Simulation summary

the cadmium mercury sulfide Cd$_3$HgS$_4$ (space group Cmmm) (fixed Mg$_3$HgS$_4$ cell) was studied in PET-OMat-S (machine-learned potential), where its lowest optical phonon at the zone centre (negative if imaginary) equals 40.37 cm⁻¹.
Measurements on unstrained Ba2LaRuO6 (P-1) find an ordered moment of 1.96 μB (powder, for Ru, neutron diffraction). Within B1WC, Ba2LaRuO6 (space group R-3) (+2% uniaxial strain along [0001]) (remark: not the ground state) is found to have a largest spin moment on one atom of 2.104 μB.
Ba4Zr3PbO12 (space group Im-3m) (-1.6% uniaxial strain along [111]) was studied in HSE06, where its volume equals 14.8 Å³/atom.
Within r²SCAN, NbPtGa (space group F-43m) (+2% uniaxial strain along [001]) is found to have a density of 10.80 g/cm³, a mean distance to the nearest neighbour of 2.614 Å, a shortest distance from Ga to its first shell of neighbours of 2.614 Å, a longest distance from Ga to its first shell of neighbours of 2.614 Å and a mean transverse strain of -0.735 %.